Computed values

compound; symmetry; system; theory; remark; result; experimental value
B2 CoAl; Pm-3m; +1.6% biaxial strain in the (001) plane, other dimensions held; PET-OMat-S (machine-learned potential); -; "energy relative to the unstrained structure 6.922 meV/atom; average of the two in-plane principal stresses (tension taken as positive) 5.762 GPa"; -
ordered ZnS₀.₅Te₀.₅; R3m; (0001) plane strained biaxially by +2.25%; MACE-MPA-0+D3(BJ) (machine-learned potential); -; "energy relative to the unstrained structure 7.977 meV/atom; average of the two in-plane principal stresses (tension taken as positive) 2.344 GPa"; -
ordered Ga₀.₅Al₀.₅P; P3m1; -; rSCAN; -; average volume per atom 20.5 A^3/atom; -
ordered CdS₀.₅Se₀.₅; P4̄m2; -; PBEsol on HSE06 bands+SOC; -; "hole mobility perpendicular to the c axis at 300 K 46.55 cm²/(V s); hole mobility parallel to c at T = 300 K 35.62 cm²/(V s); ⟨μ_h⟩ in the strained plane (300 K) 46.55 cm²/(V s); out-of-plane hole mobility at 300 K (normal to the strain plane) 35.62 cm²/(V s)"; -
zinc-blende BP; F-43m; -; PET-OMAD-S (machine-learned potential); -; "shear modulus (VRH average) 133.5 GPa; aggregate Young's modulus Y (VRH) 313.0 GPa; C11 299.8 GPa; C12 89.20 GPa; C44 156.4 GPa; Poisson's ratio (Hill) 0.173"; shear modulus 136 GPa, Young's modulus 362 GPa (polycrystal, nanoindentation), C11 315 GPa (293 K), C12 83 GPa (single crystal, picosecond interferometry at room temperature), C44 160 GPa (293 K), Poisson's ratio 0.15 (polycrystal, derived from nanoindentation modulus and X-ray bulk modulus)
GeS; P-6m2; -; r2SCAN meta-GGA; -; "mass per unit volume 4.391 g/cm^3; mean NN distance 2.725 Å; unit-cell parameter a 3.604 Å; lattice parameter c 3.520 Å; mean bond length between the Ge site and its 6 nearest neighbours 2.725 Å"; GeS (amorphous): density 3.31 g/cm³ (freshly precipitated powder)
fcc Ir; Fm-3m; +3% biaxial strain in the (001) plane, other dimensions held; optB88-vdW; -; "DOS near E_F (about ±0.2 eV) 1.087 states/eV per atom; mean Fermi velocity ⟨v_F⟩ 6.998 10⁵ m/s; isotropically averaged Drude plasma energy 9.898 eV; ab-plane unscreened plasma frequency 9.961 eV; intraband plasma energy for polarisation parallel to the c axis 9.769 eV; directionally averaged resistivity–mean free path product 3.831 10⁻¹⁶ Ω m²"; Ir (Fm-3m): product of resistivity and mean free path 3.8 10⁻¹⁶ Ω m² (film, 295 K, by Fuchs' model, Fuchs-Sondheimer fit of resistivity against thickness)
B2 CuSc; Pm-3m; -; DFT (PBEsol); without LO-TO splitting; highest-frequency Γ mode without LO–TO splitting 196 cm^-1; -
B11 TiAg; P4/nmm; -; DFT (PBEsol); -; intrinsic resistivity at 300 K 10.0 μΩ·cm; -
AuCu3-type ScIn3; Pm-3m; on the lattice of YIn3; r2SCAN meta-GGA; -; intrinsic resistivity at 300 K 20.0 μΩ·cm; -
WGeSi; I4mm; -; SevenNet-l3i5 (machine-learned potential); -; average volume per atom 14.5 A^3/atom; -
sulvanite-type copper vanadium selenide; -; -; DFT (PBE); -; calculated band gap E_g 0.82 eV; -